Simulation summary

Q: What does DFT-PBEsol give for MgAg2TiSe4 in I-4?
A: The bulk modulus is 55 GPa.

Q: What does DFT-PBEsol give for GaAl3P3Sb in Pmm2?
A: The bulk modulus is 76 GPa.

Q: What does DFT-PBEsol give for MgTiO3 (magnesium titanium trioxide) in C2/m?
A: The bulk modulus is 121 GPa.
In the lab, MgTiO3 (R-3) shows a bulk modulus of 161 GPa (single crystal, high-pressure single-crystal X-ray diffraction).

Task: estimate the DFT-PBEsol result for WIn2BiO8 in Cmmm.
Answer: bulk modulus 162 GPa

Q: What does DFT-PBEsol give for K3F2Br in Immm?
A: The bulk modulus is 22 GPa.

Q: What does PET-OMat-S (machine-learned potential) give for LiNbIrIn in F-43m?
A: The bulk modulus is 154 GPa.

Q: What does DFT-r2SCAN give for MoP (molybdenum monophosphide) in P63/mmc?
A: The bulk modulus is 226 GPa.
In the lab, MoP (WC-type hexagonal, P-6m2) shows a bulk modulus of 213 GPa (powder, 300 K, high-pressure synchrotron XRD).

Q: What does PET-OMAD-S+D3(BJ) (machine-learned potential) give for HfSe2BrCl in P1?
A: The bulk modulus is 31 GPa.

Q: What does DFT-r2SCAN give for Al4As3Bi in P-43m?
A: The bulk modulus is 66 GPa.

Task: estimate the DFT-HSE06 result for Rh2CoAl3 in P4/mmm.
Answer: bulk modulus 180 GPa

Q: What does SevenNet-l3i5 (machine-learned potential) give for TiTa2NbC4 in P4/mmm?
A: The bulk modulus is 299 GPa.

Task: estimate the DFT-HSE06 result for CsNaOsO4 in I-4.
Answer: bulk modulus 15 GPa

Q: What does PET-MAD-S 1.6 (machine-learned potential) give for Pb3CaTe4 in Cmmm?
A: The bulk modulus is 39 GPa.

Task: estimate the HISS result for WMoRu2 in Pmmm.
Answer: bulk modulus 344 GPa

Task: estimate the PET-MAD-S 1.6 (machine-learned potential) result for In3AlAs3Sb in Pm.
Answer: bulk modulus 54 GPa

Task: estimate the PET-OMAD-S (machine-learned potential) result for Ti6ZnSi in Pm-3.
Answer: bulk modulus 119 GPa